Computed values

At the DFT-PBE level, Rh2Ga (Cmmm) shows a volume of 14.2 A^3/atom.
At the DFT-r2SCAN level, Nb1 O7 P2 (P2₁) shows a volume of 14.1 A^3/atom. Experimentally, Nb1 O7 P2 (Pa-3) has a volume of 13.20 Å³/atom (diffraction).
At the r2SCAN+rVV10 level, Ac2 Cu1 O6 Sn1 (P2₁/c) shows a volume of 13.4 A^3/atom.
At the DFT-r2SCAN level, Ba1 Ca1 Sn1 (P6₃/mmc) shows a volume of 37.3 A^3/atom.